formula; symmetry; measured; functional; cell volume per atom [A^3/atom]
rhombohedral V2TiB4C; R-3m, no. 166; -; r2SCAN; 8.3
Na3Cu3OTe2; P31m; -; r2SCAN; 20.4
trigonal Al2Tl2Sb2O7; P-3m1, no. 164; -; HSE06; 18.5
hexagonal ZnYSi; P6_3/mmc, no. 194; -; r²SCAN+rVV10; 19.4
monoclinic TeO2; P2_1/c, no. 14; TeO2 (P41212): volume 14.70 Å³/atom (diffraction); r²SCAN+rVV10; 16.1
rhombohedral KCl2F; R3m, no. 160; -; HSE06; 29.3
rhombohedral BaB2H8; R-3, no. 148; -; r2SCAN; 9.6
AcNiSn; I41md; -; r2SCAN; 26.3
Zr2Se; P63/mmc; Zr2Se (Pnnm): volume 19.91 Å³/atom (diffraction); r²SCAN+D4; 21.8
cubic HgBi2S4; Fd-3m, no. 227; HgBi2S4 (C2/m): volume 25.32 Å³/atom (diffraction); r2SCAN; 27.2
Y2CS; R-3m; -; r2SCAN; 19.1
Y2Rh4TlPb; R-3m; -; r2SCAN; 18.6
orthorhombic ScCuBaS3; Cmcm, no. 63; -; HSE06; 21.4
W3Pt; P63/mmc; -; r2SCAN; 15.7
TlBaScBr6; Pc; -; r²SCAN+rVV10; 32.1
Ga13Sb10H3Te3; Cm; -; r²SCAN+D4; 27.3
monoclinic BeCaAs2; P2_1/m, no. 11; -; r2SCAN; 19.2
Ba4Ti3Si3O16; Cm; -; r2SCAN; 15.1
tetragonal Pb2Li; I4_1/amd, no. 141; -; r2SCAN; 26.6
cubic MgLiGe; F-43m, no. 216; -; PBEsol; 20.4
orthorhombic LuOI; Pmmn, no. 59; LuOI (P4/nmm): volume 22.80 Å³/atom (293 K, diffraction); r²SCAN+D4; 25.8
Ca2Cu6As5; I4/mmm; -; r2SCAN; 17.1
fluorite-type LaH2; -; volume 15.09 Å³/atom (diffraction); r²SCAN+rVV10; 15.0
orthorhombic RuMo2B2; Immm, no. 71; -; r2SCAN; 11.1
tetragonal HgCsCl3; I4/mmm, no. 139; HgCsCl3 (P21/c): volume 31.11 Å³/atom (diffraction); r²SCAN+rVV10; 30.1
tetragonal OsW4; I4/m, no. 87; -; r2SCAN; 15.6
trigonal Pb12MoS2; P-3m1, no. 164; -; r²SCAN+rVV10; 28.3
NO2Cl; P21; -; r²SCAN+rVV10; 17.1
KCuOF2; P4/mmm; -; r2SCAN; 12.5
hexagonal VAs; P6_3/mmc, no. 194; -; r²SCAN+rVV10; 16.1
tetragonal CuSbCl4; I4_1/a, no. 88; -; r²SCAN+D4; 22.2
cubic SnMgLa6; Fm-3m, no. 225; -; r2SCAN; 33.0